- Föppl-structure LiO, Cu dopant on a Li site (site 2 of 2), 1 out of 16: r2SCAN largest atomic spin magnetic moment 0.198 μB
- Hf4CN (110) in I4_1md, No. 109, film thickness 8.0 Å: r2SCAN avg. NN distance rNN 2.199 Å, distance between the top and bottom atomic planes of the slab 6.979 Å, minimum distance between any two atoms 2.083 Å
- MgO2 in Pa-3, No. 205, Ir dopant on a Mg site, 1 out of 8: r2SCAN total magnetic moment per cell 1 μB, largest atomic spin magnetic moment 0.086 μB
- WS3 in P6/mmm: PBEsol mean atomic volume 27.3 Å3/atom
- Bi2O3 (010) in Pbcn, No. 60, film thickness 7.8 Å: HISS E_vac − E_VBM 5.89 eV
- Ir4Sn3Pb in Imm2: r2SCAN theoretical band-gap energy 0.00 eV
- K3HSe2O8 in C2/m, No. 12: vdW-DF-cx mean atomic volume 15.4 Å3/atom [experiment: K3HSe2O8 (C2/c): volume 15.53 Å³/atom (diffraction)]
- Sc2MnS4 in C2/m, No. 12, Fe dopant on a Mn site, 1 out of 4: r2SCAN cell parameter a 13.47 Å, b lattice parameter 3.676 Å, lattice constant c 6.410 Å, mean dopant–neighbour distance over the 6 closest atoms 2.546 Å, relative change in mean atomic volume -1.032 %